Simulation summary

When Ge9Si in I-4m2, No. 119 (-1.6% uniaxial strain along [110]) is calculated with GFN1-xTB (tight binding), the strain energy is 1.362 meV per atom and the axial stress under uniaxial loading (tensile positive) is -1.125 GPa.
We ran r²SCAN on O8SnZn6 in Fm-3m, No. 225 and found that its hole eff. mass (directional harmonic avg.) is 0.832 mₑ.
When ZnSnBr6 in R-3 is calculated with DFT-LDA (remark: without LO-TO splitting), the top zone-centre optical mode is 192 cm⁻¹.
We ran HSE on delta-NOTa (+1.5% biaxial strain in the (001) plane) and found that its calculated energy gap is 2.5 eV. As measured, unstrained NOTa (P21/c) has a band gap of 2.25 eV (powder, optical).
We ran r²SCAN on CdIn2Se2Te2 in C2, No. 5 (remark: doubtful) and found that its static dielectric constant ε0 is 11.
When Cd3PbS2Se2 in C2, No. 5 is calculated with DFT-LDA, the atomic volume is 27 Å3/atom.
We ran r²SCAN on BMg3N3 in P4/mmm, No. 123 (-1% uniaxial strain along [001]) (remark: without LO-TO splitting) and found that its top zone-centre optical mode is 1787 cm⁻¹.
When AsGa4P2Sb in P3m1, No. 156 (+2% uniaxial strain along [1-100], other dimensions held) is calculated with GGA-PBEsol, the minimum optical phonon frequency ω_min at the Γ point (imaginary modes negative) is 40.69 cm⁻¹.
We ran r²SCAN on HfOSn in P3m1, No. 156 and found that its formation enthalpy is -1.6 eV per atom.
When GaMn2Si in P4/mmm, No. 123 is calculated with HSE (remark: doubtful), the formation enthalpy is 0.0 eV per atom.
We ran GGA-PBEsol on As2O5Zr in Cmc21, No. 36 and found that its formation enthalpy is -2.0 eV per atom.
When Co8N in Fm-3m, No. 225 is calculated with MACE-MPA-0 (machine-learned potential), the minimum optical phonon frequency ω_min at the Γ point (imaginary modes negative) is 104.0 cm⁻¹.